Calculated properties

When K$_3$SbTe$_4$ [I-43m] is calculated with DFT (PBEsol), the bulk modulus is 13 GPa.
We ran DFT (PBEsol) on Sc$_3$GeS$_2$ [P-3m1] and found that its bulk modulus is 95 GPa.
When Al$_2$In$_2$P$_3$N [Pmm2] is calculated with r2SCAN meta-GGA, the lowest optical phonon at the zone centre (negative if imaginary) is 61.45 cm⁻¹, the mean lattice thermal conductivity at 300 K is 18.89 W/(m K) and the mean lattice thermal conductivity at 300 K with a single isotope of each element is 18.92 W/(m K).
When SnGeSi [Imm2] is calculated with DFT (PBEsol), the volume is 25.4 Å³ per atom.
When Ga$_2$MnS$_4$ [P-3m1] is calculated with TASK (remark: not the ground state), the largest spin moment on one atom is 4.506 μB.
When LiSiNO [Pmmn] is calculated with GW (G₀W₀@HSE06), the computed smallest direct gap is 6.531 eV.
When TiNbGaC [P-6m2] is calculated with HSE06 hybrid DFT, the volume is 13.8 Å³ per atom.
When stannite CoCu$_2$SiS$_4$ is calculated with SevenNet-l3i5 (machine-learned potential) (remark: not the ground state), the lowest optical phonon at the zone centre (negative if imaginary) is 79.74 cm⁻¹.
When ZnLiGe [F-43m] is calculated with AM05, the volume is 16.1 Å³ per atom. Experiment gives ZnLiGe (P-6m2) a volume of 16.49 Å³/atom (diffraction).
We ran r2SCAN meta-GGA on In$_2$MgGeN$_4$ [I-42m] (under biaxial strain of -1% in the (100) plane) and found that its volume is 13.5 Å³ per atom.
When AgSbF$_6$ [R-3] is calculated with DFT (PBEsol), the static dielectric constant is 4.7.
When PbAt$_2$ [P6$_3$mc] is calculated with r2SCAN+SOC, the mean electron effective mass is 0.13 electron masses.